First-principles data

PBE+D3(BJ) predicts that MgZn₂O₃ (space group C2/m) (C2/m order with 44% unlike pairs) (remark: doubtful: it includes the strain energy of another functional's geometry) has a formation energy of -1.85 eV atom⁻¹.
r²SCAN+D3(BJ) gives In₃As₂Sb (space group P2/m) (remark: doubtful: it includes the strain energy of another functional's geometry) a formation energy of -0.10 eV atom⁻¹.
MACE-MPA-0 (machine-learned potential) gives Mg₂ZrTiO₆ (space group I4/m) an average volume per atom of 11.8 Å3/atom.
DFT (PBE) predicts that PtCuGa (space group F-43m) (remark: doubtful: it includes the strain energy of another functional's geometry) has a formation energy of -0.10 eV atom⁻¹.
As measured, unstrained BaAlBO3F2 (P-62c) has an optical gap of 7.52 eV (UV absorption edge). GLLB-SC gives BaAlBO3F2 (space group P-62c) (+1.5% uniaxial strain along [0001]) a calculated minimum direct energy gap of 10.69 eV.
PET-OMAD-S (machine-learned potential) gives ScY₂AlN₄ (space group Cmmm) a Voigt–Reuss–Hill shear modulus of 115.2 GPa, an aggregate Young's modulus Y (VRH) of 282.7 GPa, a ν_VRH of 0.227, an isotropic aggregate VP of 7.969 km/s, a polycrystalline shear wave velocity of 4.738 km/s and a Debye characteristic temperature from elastic data of 675.4 K.
Experimentally, VPd3 (I4/mmm) has a shear modulus of 75.5 GPa (ultrasonic sound velocities at 10 MHz). DFT (PBE) predicts that VPd3 (space group Pm-3m) (remark: not the ground state) has a near-Fermi-level density of states (DOS, window half-width ≈ 0.2 eV) of 1.221 states/eV per atom, a mean Fermi velocity ⟨vF⟩ of 2.218 10⁵ m/s, a spin polarization near EF of 87.67 %, a Voigt–Reuss–Hill shear modulus of 83.24 GPa, an aggregate Young's modulus Y (VRH) of 216.3 GPa and an elastic stiffness c11 of 253.7 GPa.
DFT (PBEsol) gives Co3InN (space group Pm-3m) (spins ferromagnetic) a net spin moment of 0.52 μB per atom.
EAM (force field) gives Fe₂Pt₃Ni₃ (space group Pmmm) (remark: without LO-TO splitting) a highest optical phonon frequency at Γ of 267 1/cm.
optB88-vdW gives K4Li2AsP (space group Amm2) (-1.5% biaxial strain in the (001) plane) a calculated minimum direct energy gap of 1.102 eV.
rigid-ion Morse (force field) gives Ba₂ZrSnO₆ (space group P4/mmm) a lowest ω_opt(Γ) (< 0 if imaginary) of 96.55 1/cm.
r²SCAN+rVV10 gives KLaRu₂O₆ (space group Amm2) (+3% biaxial strain in the (001) plane) an average volume per atom of 12.4 Å3/atom.
DFT (PBEsol) predicts that Hf₂TiVO₈ (space group C2/m) has a formation energy of -3.15 eV atom⁻¹.
PET-OMat-S (machine-learned potential) gives GeSi3C (space group Cm) (+1% biaxial strain in the (001) plane) an average volume per atom of 16.7 Å3/atom.
DFT (PBEsol) gives Ge₉C (space group Cm) (+3% biaxial strain in the (010) plane) a near-Fermi-level density of states (DOS, window half-width ≈ 0.2 eV) of 0.075 states/eV per atom and a direction-averaged in-plane stress σip (positive for tension) of 4.814 GPa.
PBE+D3(BJ) predicts that In₄TeSeS₂ (space group P3m1) (P3m1 order with 0% unlike pairs) has an average volume per atom of 29.2 Å3/atom.
DFT (PBE) predicts that Co3PdPt2 (space group P3m1) has a net spin moment of 1.06 μB per atom.
PET-OMAD-S (machine-learned potential) gives ZrTiN₂ (space group P4/mmm) (at 1.5 GPa) an average volume per atom of 10.6 Å3/atom.
Experiment gives unstrained NaNiO2 (monoclinic Jahn-Teller distorted layered structure, C2/m) an ordered moment of 1 μB (powder, for Ni, neutron diffraction). DFT (LDA) gives O'3-NaNiO2 (space group C2/m) (-1.2% biaxial strain in the (001) plane) a near-Fermi-level density of states (DOS, window half-width ≈ 0.2 eV) of 0.314 states/eV per atom, a mean Fermi velocity ⟨vF⟩ of 1.403 10⁵ m/s, a spin polarization near EF of 76.24 % and a maximum local spin moment of 0.694 μB.
DFT (PBE) predicts that HfZrSe₄ (space group P4̄m2) has an average volume per atom of 24.1 Å3/atom.
In experiments on ZrN (Fm-3m), the shear modulus is 157 GPa (cubic rocksalt), the Young's modulus is 510 GPa (fcc), the C11 is 471 GPa (295 K, neutron scattering) and the C12 is 88 GPa (295 K, neutron scattering). AM05 gives rock salt zirconium(III) nitride (space group Fm3̄m) a near-Fermi-level density of states (DOS, window half-width ≈ 0.2 eV) of 0.325 states/eV per atom, a mean Fermi velocity ⟨vF⟩ of 10.39 10⁵ m/s, a Voigt–Reuss–Hill shear modulus of 163.5 GPa, an aggregate Young's modulus Y (VRH) of 407.9 GPa, an elastic stiffness c11 of 592.0 GPa and an elastic stiffness c12 of 107.9 GPa.
PBE+D3(BJ) gives Mo₂S₃Se (space group Pmn2₁) a density of 5.679 g/cm^3, a mean nearest-neighbour distance of 2.419 Å, a lattice constant a of 3.179 Å, a unit-cell edge length b of 12.28 Å and a lattice constant c of 5.500 Å.
PBE0@PBE predicts that GaB₂P₃ (space group I4̄m2) has a calculated minimum direct energy gap of 1.902 eV.
DFT (r2SCAN) predicts that Ti₂MoAlC₂ (space group P6₃mc) (at 5 GPa) has an average volume per atom of 12.1 Å3/atom.
DFT (r2SCAN) gives Sr₃Hf₂ZrO₉ (space group P4/mmm) (+1.5% biaxial strain in the (001) plane) (remark: doubtful) a hole eff. mass (directional harmonic avg.) of 1.296 m0.
HSE06+D3(BJ) predicts that Si₃Ge₃N₈ (space group Cc) has a calculated minimum direct energy gap of 5.138 eV.
RPBE gives TaWC (space group P3m1) a calculated band gap Eg of 0.00 eV.
DFT (PBE) gives Mg₂CdZnO₄ (space group R3m) a lattice constant a of 3.102 Å, a lattice constant c of 30.85 Å, a density of 5.626 g/cm^3 and a mean nearest-neighbour distance of 2.174 Å.
DFT (r2SCAN) predicts that SnGe3 (space group P-6m2) (+1% biaxial strain in the (0001) plane) has an average volume per atom of 26.2 Å3/atom.
PBE+U gives Li5Cr2Ni5O12 (space group C2) an average volume per atom of 8.9 Å3/atom.
DFT (PBEsol) gives AsTe (space group Fm3̄m) (-0.5% biaxial strain in the (111) plane) an E(ε) − E(0) of 0.093 meV per atom and a direction-averaged in-plane stress σip (positive for tension) of -0.210 GPa.
DFT (PBE) predicts that FeRu (space group P4/mmm) (remark: doubtful) has a near-Fermi-level density of states (DOS, window half-width ≈ 0.2 eV) of 1.425 states/eV per atom and a mean Fermi velocity ⟨vF⟩ of 4.260 10⁵ m/s.